Simulation summary

cubic GaAl₃N₄ (gallium aluminum nitride) (P4̄3m), (111) plane strained biaxially by +1.5% | WC | calculated Eg^dir 3.141 eV; vs observed: GaAl3N4 (alloy, P63mc): band gap 5.2 eV (film, doped, 295 K, photoluminescence)
trigonal Ti₂Mo₂Se₅Te₃ (P3m1), using the W₂Mo₂Se₅Te₃ cell parameters | optB88-vdW | D(E) averaged from about 0.4 eV below to about 0.4 eV above EF 0.461 states/eV per atom
HfNbZnC (P-3m1) | HSE06 | calculated electronic band gap 0.00 eV
orthorhombic Cs₂Y₂MgCdSe₆ (Amm2) | LDA+U | calculated electronic band gap 2.24 eV
orthorhombic GaAl₂N₃ (gallium aluminum nitride) (Immm), uniaxial [010] strain of -0.8% | PBEsol | average volume per atom 8.6 Å^3/atom
tetragonal intermetallic ZrMg₂Ga (I4/mmm) | HSEsol | elastic modulus C44 27.72 GPa
Cs2ThCl5I (I4mm) | MACE-MPA-0 (machine-learned potential) | average volume per atom 42.1 Å^3/atom
orthorhombic GaAsO₄ (C222₁) | PET-OMAD-S (machine-learned potential) | average volume per atom 15.0 Å^3/atom; vs observed: GaAsO4 (P3121): volume 13.63 Å³/atom (293 K, diffraction)
rhombohedral KSnBr₃ (potassium tin bromide) (R3c) | PET-OMat-S (machine-learned potential) | modulus of rigidity (Hill average) 5.03 GPa | Young's modulus E in the Hill approximation 11.55 GPa | elastic modulus C11 12.40 GPa | elastic modulus C12 5.89 GPa | elastic modulus C13 0.54 GPa | elastic modulus C33 11.42 GPa
Rb3AgF4 (Immm) | PET-MAD-S 1.6 (machine-learned potential) | Debye temperature from elastic constants 156.2 K
orthorhombic ZnZrO₃ (zinc zirconium oxide) (Pnma) | r2SCAN (remark: without LO-TO splitting) | highest phonon wavenumber at q = 0 (without LO–TO splitting) 727 cm⁻¹
monoclinic Ca₅B₃O₉F (Cm), uniaxial [010] strain of +0.75% | PBEsol | static εr 11.6
monoclinic Li₂TeIBr₅ (Cm) | MACE-MPA-0+D3(BJ) (machine-learned potential) | B0 16 GPa
TiNiCuIn (F-43m) | OFR2 | average volume per atom 14.2 Å^3/atom
NaCl-type HgO | LDA | D(E) averaged from about 0.2 eV below to about 0.2 eV above EF 0.392 states/eV per atom | average electron speed at the Fermi level 3.219 10⁵ m/s
rhombohedral CdZn₄Se₂Te₃ (R3m) | r2SCAN (remark: without LO-TO splitting) | highest phonon wavenumber at q = 0 (without LO–TO splitting) 228 cm⁻¹
tetragonal intermetallic Pd₅Pb₇ (I4mm), using the Pd₅Sn₇ cell parameters | HSE06 | calculated electronic band gap 0.00 eV
SrMgAg2Al2 (C2/m) | SOGGA | average volume per atom 21.7 Å^3/atom
AgCuAsO4 (I-4) | r2SCAN-L | maximum spin magnetic moment on a single atom 0.599 μ_B
orthorhombic intermetallic Ta₂Ru₃ (Fmmm) | LDA | average volume per atom 15.1 Å^3/atom
tetragonal intermetallic LaIrIn₃ (I4mm) | N12 | lowest ω_opt(Γ) (< 0 if imaginary) 50.45 cm⁻¹
orthorhombic intermetallic TaNb₃Au (Cmmm) | HSE06 | calculated electronic band gap 0.00 eV
tetragonal Nb₂GaSb₃ (niobium gallium antimonide) (P4̄m2) | PET-OMAD-S (machine-learned potential) | average volume per atom 20.0 Å^3/atom
orthorhombic intermetallic MnPt₅ (Cmmm) | HSE06 | formation enthalpy -0.43 eV/atom
trigonal Ba₃ZrTi₂O₉ (barium zirconium titanium oxide) (P3̄m1) | r2SCAN | calculated Eg^dir 2.713 eV
Ba2Ag5YSe5S (Cm) | SevenNet-0 (machine-learned potential) | formation enthalpy -1.03 eV/atom
monoclinic SrThBr₆ (strontium thorium bromide) (C2/m), using the CaThBr₆ cell parameters | r2SCAN+D3(BJ) | nearest-neighbor distance averaged over all atoms 2.833 Å | mean Sr-site bond distance (CN = 6) 2.984 Å
rhombohedral NaTaN₂ (sodium tantalum nitride) (R3̄m) | PBEsol | lowest ω_opt(Γ) (< 0 if imaginary) 62.60 cm⁻¹
triclinic Ba₂B₂S₅ (P1) | PBEsol | B0 20 GPa
2H-SnS₂, ε = +1.6% along [112̄0], all other strain components zero | r2SCAN+D3(BJ) | elastic strain energy 2.291 meV per atom | uniaxial stress (+ tensile, − compressive) 2.045 GPa
Zr2MoAu (Fm-3m) | r2SCAN-L | formation enthalpy -0.23 eV/atom
tetragonal intermetallic LaRh₂Li₄ (I4/mmm) | HSE06 (remark: without LO-TO splitting) | highest phonon wavenumber at q = 0 (without LO–TO splitting) 491 cm⁻¹